Simulation summary

With DFT-PBEsol, we obtain for CdAl₂Se₂Te₂ in P1, no. 1 an electron effective mass m* of 0.20 m₀.
With DFT-PBEsol, we obtain for Sr2CaTi3O9 in P4/mmm (at 4.5 GPa) a V/N of 11.4 A^3/atom.
Calculations on strontium chromium manganese oxide (Sr₃CrMnO₇) in Aea2, no. 41 with PBE+U yield a formation energy of -2.66 eV/atom.
Calculations on PbVCSn in P3m1 with PET-OMat-S (machine-learned potential) yield a shear modulus (VRH average) of 28.22 GPa, a Hill Young's modulus EH of 73.73 GPa, an elastic constant C11 of 105.0 GPa, an elastic constant C12 of 42.13 GPa, an elastic constant C13 of 38.60 GPa and an elastic constant C33 of 122.7 GPa.
Calculations on tantalum tungsten nitride (TaWN₂) in P-3m1, no. 164 with DFT-PBE yield a formation energy of -0.56 eV/atom.
With DFT-PBEsol, we obtain for RbScTi2O6 in I-42m a V/N of 11.2 A^3/atom.
With PET-OMat-S (machine-learned potential), we obtain for cobalt chromium oxide (CoCrO₄) in Pnma, no. 62 (shear strain of +1.5% between the [001] and [100] directions) an E_strained − E_unstrained of 0.263 meV/atom and a shearing stress of 0.408 GPa.
Calculations on ordered Sr₅Ge₁.₅Si₁.₅ in F222, no. 22 (biaxially strained by -1.5% in the (100) plane) with DFT-PBEsol yield a longest Sr bond length in the first coordination shell of 3.396 angstrom and a relative change in the (100) interplanar spacing of 0.695 %.
With HSE03, we obtain for a 2D sheet of tin sulfide (SnS) (ε_biax = +1.5% in plane) an EA of 3.03 eV.
With DFT-PBE, we obtain for TaWCN in Pmm2, no. 25 ([001] axis strained uniaxially by +1.5%) a density of electronic states g(E) within roughly 0.2 eV on either side of the Fermi level of 0.096 states/eV per atom, an E_strained − E_unstrained of 4.171 meV/atom and a uniaxial stress (tension positive) of 8.257 GPa.
Calculations on potassium bismuth oxide (KBiO₂) in R-3m, no. 166 (lattice parameters set to RbBiO₂ values) with MACE-MPA-0 (machine-learned potential) yield an elastic constant C44 of 20.40 GPa, a Poisson's ratio (Voigt–Reuss–Hill average) of 0.251, a polycrystalline longitudinal sound velocity of 3.897 km s⁻¹, a transverse wave speed cT in a polycrystalline solid of 2.248 km s⁻¹ and a Debye temperature from elastic constants of 277.0 K.
Calculations on barium copper nickel fluoride (BaCuNiF₇) in C2, no. 5 with PBE+U yield an a of 10.85 angstrom, a cell length b of 9.928 angstrom, a c lattice constant of 5.577 angstrom and an interaxial angle β in the conventional cell of 117.3 °.
With PET-OMAD-S (machine-learned potential), we obtain for the Ru-Cu-Al compound Ru₅CuAl₆ in Cmmm, no. 65 ([001] axis strained uniaxially by -1.2%) an E_strained − E_unstrained of 1.186 meV/atom and a uniaxial stress (tension positive) of -2.475 GPa.
Calculations on tungsten molybdenum oxide (W₂MoO₉) in Cmmm, no. 65 (biaxially strained by -1.5% in the (100) plane) with DFT-PBEsol yield a V/N of 14.5 A^3/atom.
Calculations on ZrHfSiO₆ in P2, no. 3 ([010] axis strained uniaxially by +4.5%) with DFT-PBEsol yield a V/N of 20.8 A^3/atom.
With PBE+D3(BJ), we obtain for Ca₂Mg₂OF₆ in Pmmn, no. 59 (biaxially strained by +2% in the (001) plane) a computed smallest direct gap of 4.634 eV.
With DFT-PBE, we obtain for L10 PtNi a density of electronic states g(E) within roughly 0.4 eV on either side of the Fermi level of 1.706 states/eV per atom.
With DFT-PBE, we obtain for PbBiO₂Cl in Cmcm, no. 63 (shear strain of +2.25% between the [010] and [001] directions) a computed VBM–CBM gap of 2.10 eV. In experiments on PbBiO2Cl (Cmcm), the optical gap is 2.45 eV (at an unstated temperature, by diffuse reflectance, on a powder).
Calculations on corundum-type Mg₄Ta₂O₉ (biaxially strained by -1.2% in the (11-20) plane) with HSE06@PBE yield a computed VBM–CBM gap of 6.07 eV.
With DFT-r2SCAN, we obtain for TiSiO₄ in I4₁md, no. 109 (lattice parameters set to GeSiO₄ values) an electron effective mass m* of 2.07 m₀.
Calculations on ordered Sc₀.₅Al₁.₅BN₃ in P3m1, no. 156 (under 16 GPa pressure) with LAK yield a computed VBM–CBM gap of 3.03 eV.
With DFT-r2SCAN, we obtain for ruthenium cobalt silicide (RuCo₂Si₆) in P-3m1, no. 164 (under 5 GPa pressure) a density of electronic states g(E) within roughly 0.2 eV on either side of the Fermi level of 0.323 states/eV per atom.
Calculations on rubidium fluoride (RbF) in Fm-3m, no. 225 (lattice parameters set to CsF values) with r²SCAN+SOC yield a computed smallest direct gap of 5.381 eV. Experimentally, unstrained RbF (rock salt, Fm-3m) has a band gap of 10.3 eV (mostly low-temperature values).
With DFT-r2SCAN, we obtain for Ti2SiGe in C2/m a V/N of 15.2 A^3/atom.